Simulation summary

Task: estimate the r²SCAN result for orthorhombic NdFe2Al (space group Pmma, orthorhombic).
Answer: bulk modulus B 81 GPa

Q: What does r²SCAN give for NdAlGe (space group I41md)?
A: The bulk modulus B is 83 GPa.

Task: estimate the r2SCAN+U result for monoclinic KCu<sub>2</sub>H<sub>3</sub>P<sub>2</sub>O<sub>8</sub>F<sub>2</sub> (space group C2/m).
Answer: bulk modulus B 48 GPa

Task: estimate the r2SCAN+rVV10 result for MgGa2S4 (space group P-3m1).
Answer: bulk modulus B 43 GPa

Q: What does r²SCAN give for SrIn2O4 (space group Pnma)?
A: The bulk modulus B is 147 GPa.

Task: estimate the r²SCAN result for hexagonal ScHf (space group P-6m2).
Answer: bulk modulus B 82 GPa

Q: What does r²SCAN give for trigonal Au<sub>2</sub>InGaO<sub>4</sub> (space group P-3m1)?
A: The bulk modulus B is 155 GPa.

Q: What does r²SCAN give for tetragonal Cu<sub>2</sub>BeGeSe<sub>4</sub> (space group I-42m)?
A: The bulk modulus B is 72 GPa.

Q: What does r2SCAN+rVV10 give for rhombohedral graphite (C)?
A: The bulk modulus B is 164 GPa.
Experiment gives C (diamond, Fd-3m) a bulk modulus of 440 GPa.

Q: What does r2SCAN+rVV10 give for orthorhombic CsZnScTe<sub>3</sub> (space group Cmcm)?
A: The bulk modulus B is 25 GPa.

Q: What does r²SCAN give for C15 MgZn<sub>2</sub>?
A: The bulk modulus B is 74 GPa.
When MgZn2 (P63/mmc) is measured, the bulk modulus is 60.2 GPa (single crystal, Hill average of measured single-crystal elastic constants).

Task: estimate the r²SCAN result for Zr4C3O (space group Cmmm).
Answer: bulk modulus B 227 GPa

Task: estimate the r²SCAN result for tetragonal Mg<sub>2</sub>Au<sub>6</sub>Ga (space group P4<sub>2</sub>/mnm).
Answer: bulk modulus B 119 GPa

Q: What does r²SCAN give for SrCa2Mg (space group P4mm)?
A: The bulk modulus B is 19 GPa.

Task: estimate the GGA-PBEsol result for hexagonal Re<sub>2</sub>N (space group P6<sub>3</sub>/mmc).
Answer: bulk modulus B 425 GPa
When it is measured, the bulk modulus is 401 GPa (powder, experimental bulk modulus from cited work).

Task: estimate the r2SCAN+D4 result for monoclinic AsTeSe<sub>4</sub> (space group C2/m).
Answer: bulk modulus B 34 GPa

Q: What does r²SCAN give for Sc3Sb2As (space group Immm)?
A: The bulk modulus B is 76 GPa.

Q: What does r²SCAN give for Zr2Si (space group I4/mcm)?
A: The bulk modulus B is 132 GPa.

Q: What does r2SCAN+rVV10 give for monoclinic Cu<sub>2</sub>ZnSiSe<sub>2</sub>S<sub>2</sub> (space group C2)?
A: The bulk modulus B is 83 GPa.

Q: What does r²SCAN give for Hf3ZrBN3 (space group R3m)?
A: The bulk modulus B is 242 GPa.

Task: estimate the r2SCAN+rVV10 result for HfPtSn (space group F-43m).
Answer: bulk modulus B 158 GPa

Task: estimate the r2SCAN+U result for tetragonal SrCuF<sub>4</sub> (space group I4/mcm).
Answer: bulk modulus B 75 GPa

Task: estimate the r²SCAN result for monoclinic Ti<sub>3</sub>TaC (space group C2/m).
Answer: bulk modulus B 162 GPa

Task: estimate the r²SCAN result for orthorhombic Ti<sub>5</sub>Ge<sub>2</sub>Sb<sub>2</sub> (space group Cmce).
Answer: bulk modulus B 118 GPa

Q: What does r²SCAN give for chalcopyrite AgGaTe<sub>2</sub>?
A: The bulk modulus B is 46 GPa.
As measured, AgGaTe2 (I-42d) has a bulk modulus of 41.21 GPa (powder).

Task: estimate the r²SCAN result for Ti3N2 (space group Immm).
Answer: bulk modulus B 215 GPa

Task: estimate the r2SCAN+rVV10 result for HP-Bi<sub>2</sub>O<sub>3</sub> (space group P31c).
Answer: bulk modulus B 52 GPa
As measured, it has a bulk modulus of 32.8 GPa (equation of state from high-pressure diffraction).

Q: What does r²SCAN give for Zr6Co2N (space group C2/m)?
A: The bulk modulus B is 123 GPa.

Q: What does r²SCAN give for orthorhombic Rb<sub>2</sub>SeO<sub>4</sub> (space group Pnma)?
A: The bulk modulus B is 27 GPa.

Task: estimate the r2SCAN+U result for zircon-type TbCrO<sub>4</sub>.
Answer: bulk modulus B 141 GPa

Q: What does r²SCAN give for orthorhombic Fe<sub>13</sub>Pt<sub>3</sub> (space group Amm2)?
A: The bulk modulus B is 192 GPa.

Task: estimate the r²SCAN result for Ba2PaO4 (space group Pbam).
Answer: bulk modulus B 88 GPa